According to DFT-PBE, Pb2ZrHfO6 (P4mm) (on the lattice of Pb2ZrTiO6) has a lowest ω_opt(Γ) (< 0 if imaginary) of 14.01 1/cm, a ⟨ε_∞⟩ of 5.941, a static refractive index n(0) averaged over directions of 2.438 and a double refraction (n_e − n_o) of -0.094.

According to DFT-PBEsol, CoPt2NiSi2 (No. 160) has a heat of formation of -0.19 eV atom⁻¹.

At the DFT (r2SCAN) level, HfMo2TiO8 (No. 10) (uniaxial [001] strain of +1.5%, laterally clamped) shows an average nearest-neighbor distance ⟨d_NN⟩ of 2.014 Å, a shortest O–neighbor distance in the first coordination shell of 1.989 Å and a longest O–X distance (X = first-shell neighbor) of 2.111 Å.

According to DFT-PBEsol, Si4GeC3 (No. 215) (biaxially strained by +2% in the (001) plane) (remark: doubtful) has an average DOS within approximately ±0.2 eV of the Fermi level of 0.117 states/eV per atom.

According to DFT-PBE, wurtzite AlSb has a Hill shear modulus of 28.17 GPa, an isotropic Young's modulus in the Voigt–Reuss–Hill (VRH) scheme of 71.03 GPa and an energy difference ΔE with respect to the zincblende phase of 7.93 meV/atom. As measured, AlSb (F-43m) has a shear modulus of 31.9 GPa and a Young's modulus of 83 GPa (polycrystal, 298 K).

At the PET-OMAD-S (machine-learned potential) level, WMoIrO9 (No. 99) shows a cell volume per atom of 13.5 Å3/atom.

According to PBEsol+SOC, Hg2SbI (No. 187) (at 0.5 GPa) has a density of states at the Fermi level of 0.503 states/eV per atom and an average Fermi velocity of 6.236 10⁵ m/s.

At the DFT (r2SCAN) level, Ca2TiMoO6 (P4/mmm) shows a density of states at the Fermi level of 0.229 states/eV per atom.

According to DFT-PBEsol, GdGa2AlO6 (Cm) has an electron band mass of 0.34 m_0.

According to BLYP, Fe3Mn (Pm-3m) (remark: doubtful) has an average DOS within approximately ±0.2 eV of the Fermi level of 1.561 states/eV per atom and an average Fermi velocity of 3.054 10⁵ m/s.

According to DFT-PBE, MnO2 (No. 102) has an electron band mass of 1.36 m_0.

According to DFT-PBEsol, Ge2N2O (Cmc21) (+3% uniaxial strain along [010]) has a computed lowest direct bandgap of 2.743 eV.